Calculated properties

Compound & Symmetry & System & Functional & Mean atomic volume [Å³/atom] & measured \\
\hline
IrCuAl$_{4}$ & R$\bar{3}$m & - & MS0 & 16.3 & - \\
CaLa$_{2}$Ir & R3m & at 2 GPa & r²SCAN & 35.0 & - \\
Ni$_{2}$AuIn & P4/mmm & - & HSE12s & 14.3 & - \\
Ti$_{4}$GaO$_{2}$S & P$\bar{6}$m2 & - & AM05 & 12.1 & - \\
Al$_{4}$NAs$_{3}$ & Amm2 & (001) biaxial strain, ε = +0.5% & PBEsol & 19.1 & - \\
CuAgB2S2Se2 & C2 & +0.8% biaxial strain in the (010) plane & r²SCAN & 16.6 & - \\
KBaHgSb & F-43m & - & r²SCAN & 36.0 & - \\
TiO$_{2}$-II & Pbcn & - & HSE06 & 10.1 & TiO2 (P42/mnm): volume = 10.39 Å³/atom (300 K, diffraction) \\
MgTi$_{2}$O$_{4}$ & Fd$\bar{3}$m & (110) biaxial strain, ε = +2% & PBEsol & 10.9 & - \\
Sn2Pb2SSe2Te & Pmm2 & - & PBEsol & 28.6 & - \\
Te4Sb3AsI4 & Cm & - & HSE06+D3(BJ) & 33.2 & - \\
chalcopyrite ZnSnN2 & I-42d & - & HSE06 & 13.5 & - \\